First-principles data

According to r2SCAN meta-GGA, tetragonal Pd2Mg2Ac (space group No. 129) has a mean atomic volume of 23 Å³/atom.
At the r2SCAN meta-GGA level, monoclinic SnSi2O6 (space group No. 5) shows a mean atomic volume of 14 Å³/atom.
At the r2SCAN meta-GGA level, orthorhombic AgCa (space group No. 63) shows a mean atomic volume of 27 Å³/atom. Measurements on it find a volume of 27.05 Å³/atom (diffraction).
At the DFT (PBE) level, PaRu (space group Pm-3m) shows a mean atomic volume of 20 Å³/atom.